Pb2TiNbO6 [P4/mmm], -2.25% biaxial strain in the (001) plane by PBE => cell parameter a 3.939 Å, lattice parameter c 8.204 Å, theoretical density 8.492 g cm⁻³, average nearest-neighbor distance 2.137 Å, shortest Ti nearest-neighbour distance 1.970 Å, longest Ti bond length in the first coordination shell 2.040 Å
Au2PbP2 (gold lead phosphide) [Cmcm, no. 63], biaxial ε∥ = +1.5%, (001) plane by PBEsol => cell parameter a 3.280 Å, lattice parameter b 11.56 Å, lattice parameter c 11.11 Å, theoretical density 10.45 g cm⁻³, average nearest-neighbor distance 2.406 Å, shortest Pb nearest-neighbour distance 2.915 Å [experiment: Au2PbP2 (Cmcm): a = 3.236, b = 11.371, c = 11.218 Å (diffraction, on the paper's own axes)]
K4CdP2 (potassium cadmium phosphide) [R-3m, no. 166] by PBEsol => cell parameter a 5.631 Å, lattice parameter c 26.88 Å, theoretical density 2.232 g cm⁻³, average nearest-neighbor distance 2.894 Å [experiment: a = 5.681 Å (single crystal, single-crystal X-ray diffraction)]
A15 Mo3Ga by PBE => cell parameter a 4.963 Å, theoretical density 9.713 g cm⁻³, average nearest-neighbor distance 2.555 Å, shortest Ga nearest-neighbour distance 2.774 Å, longest Ga bond length in the first coordination shell 2.774 Å [experiment: a = 4.939 Å (30 K, diffraction)]